Simulation summary

formula & space group & theory & cell volume per atom [Å3/atom] & lab value \\
\hline
Sr2CoO3F & P-1 & r2SCAN meta-GGA & 13.7 & - \\
cubic Nb6IrSi & Pm-3, cubic & r2SCAN meta-GGA & 16.8 & - \\
orthorhombic LaMgBeH7 & P2_12_12_1, orthorhombic & r2SCAN meta-GGA & 9.1 & - \\
La3Pb & Pm-3m & r2SCAN meta-GGA & 32.9 & - \\
cubic Ti6Ni7Al16 & Fm-3m, cubic & r2SCAN meta-GGA & 13.9 & - \\
Bi2MgTe4 & P3m1 & r2SCAN+rVV10 & 34.6 & - \\
monoclinic RbMgSiSe3 & Cm, monoclinic & r2SCAN+rVV10 & 27.3 & - \\
orthorhombic K2CaMgP2 & Ibam, orthorhombic & r2SCAN meta-GGA & 28.1 & - \\
tetragonal KCuTe2 & P4/nmm, tetragonal & r2SCAN meta-GGA & 29.6 & - \\
KTiF4 & Cmcm & r2SCAN+rVV10 & 15.4 & - \\
rhombohedral Li2Cd(CO3)2 & R-3, rhombohedral & r2SCAN+D4 & 10.2 & - \\
Li3AlGeO5 & Pna21 & r2SCANh & 10.2 & - \\
trigonal AgBiS2 & P3_121, trigonal & DFT (PBE) & 24.1 & AgBiS2 (P-3m1): volume = 22.79 Å³/atom (diffraction) \\
IrTeI & F-43m & r2SCAN+D3 & 29.4 & - \\
triclinic PNH2Br3 & P1, triclinic & r2SCAN+D4 & 21.1 & - \\
Zr2RhCd & Fm-3m & r2SCAN meta-GGA & 19.5 & - \\
LaMn3Cr4O12 & Im-3 & HSE06 hybrid DFT & 10.1 & - \\
tetragonal Na4GeO4 & I-42m, tetragonal & r2SCAN meta-GGA & 13.8 & - \\
monoclinic NaSc2O3(OH) & P2_1/m, monoclinic & r2SCAN meta-GGA & 11.0 & - \\
wolframite-type ScTaO4 & - & r2SCAN meta-GGA & 11.7 & - \\
LaAlI & P-3m1 & r2SCAN+rVV10 & 33.5 & - \\
tetragonal LuRe2B2C & I4/mmm, tetragonal & r2SCAN meta-GGA & 12.6 & - \\
triclinic AlCrF5 & P-1, triclinic & r2SCAN+U & 13.0 & - \\
Fe9Si & Cmmm & DFT (PBE) & 11.3 & - \\